Calculated properties

* bismuthinite (Bi2S3) (No. 62): AM05 volume per atom 25.0 A^3/atom; vs lab value: volume 25.35 Å³/atom (diffraction)
* TiOCl (No. 59): PBE0 aggregate shear modulus 14.3 GPa, isotropic modulus of elasticity E 34.7 GPa, isotropic Poisson's ratio 0.211, elastic modulus C11 89.8 GPa, elastic modulus C12 25.2 GPa, elastic modulus C13 1.0 GPa
* rhombohedral Sb2Te3 (R-3m): r2SCAN0 elastic modulus C33 17.7 GPa, elastic modulus C44 6.5 GPa, elastic modulus C66 26.7 GPa
* Cr2AlC MAX phase: r2SCAN+rVV10 (remark: in its own antiferromagnetic order) magnetic moment per atom 0.00 μB/atom
* hexagonal close-packed Tl: BLYP volume per atom 35.6 A^3/atom; vs lab value: volume 28.57 Å³/atom (297 K, diffraction)
* fergusonite LaNbO4: r2SCAN0 static dielectric constant ε_0 22.8; vs lab value: static permittivity 19.3 (ceramic, microwave frequency)
* c-Zr3N4 (No. 220): RPBE calculated min. direct gap 0.72 eV; vs lab value: band gap 1.6 eV (cubic Th3P4 type, direct; spectroscopy combined with theory, soft X-ray spectroscopy)
* γ-Ni2SiO4: r²SCAN cell length a 8.040 Å; vs lab value: a = 8.043 Å (γ (spinel), 296 K, X-ray diffraction)
* pyrite-type NiSe2: HSEsol calculated electronic band gap 1.48 eV
* orthorhombic SiP (No. 36): vdW-DF2 formation enthalpy -0.14 eV atom⁻¹; vs lab value: formation enthalpy -0.321 eV/atom (298 K)
* La4Cu6MnS10 (No. 2): RPBE cell length a 6.718 Å, unit-cell edge length b 7.385 Å, lattice parameter c 8.949 Å, lattice angle α 83.48 deg, unit cell parameter beta 74.39 deg, unit cell angle ∠(a, b) 89.59 deg
* PbHfO3 (No. 55): revPBE static dielectric constant ε_0 126.0; vs lab value: static permittivity 90 (powder)
* 1T-TiSe2: r²SCAN compression modulus 27 GPa
* In2BP3O12 (No. 176): SCAN volume per atom 12.5 A^3/atom; vs lab value: volume 12.42 Å³/atom (293 K, diffraction)
* marcasite-type RuSb2 (Pnnm): PBE+D3 formation enthalpy -0.27 eV atom⁻¹; vs lab value: formation enthalpy -50.4 kJ/mol (give or take 0.016, by direct synthesis calorimetry)
* CaV2O6 (No. 12): HSE06+D3 formation enthalpy -2.64 eV atom⁻¹; vs lab value: formation enthalpy -2335.5 kJ/mol (298 K)
* Zn4Si2O7(OH)2·H2O (No. 44): HSEsol volume per atom 11.3 A^3/atom; vs lab value: volume 11.48 Å³/atom (diffraction)
* Cs2CdGe3Se8 (No. 19): vdW-DF-cx calculated min. direct gap 1.34 eV; vs lab value: band gap 2.49 eV (orthorhombic)
* monoclinic CsH2PO4 (No. 11): vdW-DF3-opt2 aggregate shear modulus 11.8 GPa, isotropic modulus of elasticity E 30.8 GPa, isotropic Poisson's ratio 0.304, elastic modulus C11 90.7 GPa, elastic modulus C12 14.9 GPa, elastic modulus C13 11.1 GPa
* Co2B (No. 140): HSE06+D3 magnetic moment per atom 0.05 μB/atom; vs lab value: saturation moment per atom 0.5222 μB (single crystal, easy-axis spontaneous magnetization from Arrott-Belov plots)
* Zn3P2S8 (No. 118), at the r²SCAN equilibrium geometry: HISS calculated electronic band gap 3.96 eV; vs lab value: band gap 3.12 eV (optical)
* Cs2HfF6 (No. 164): r2SCAN+D3 cell length a 6.351 Å, lattice parameter c 4.940 Å; vs lab value: a = 6.39, c = 5 Å (hexagonal, powder, X-ray diffraction card)
* rock-salt KI: AM05 TO phonon frequency at Γ 85.1 cm⁻¹; vs lab value: zone-centre TO phonon 101 cm⁻¹ (table mostly at 300 K)
* jamesonite Pb4FeSb6S14: B3LYP (remark: it relaxed far from the starting structure) spin magnetic moment of Fe 3.49 μB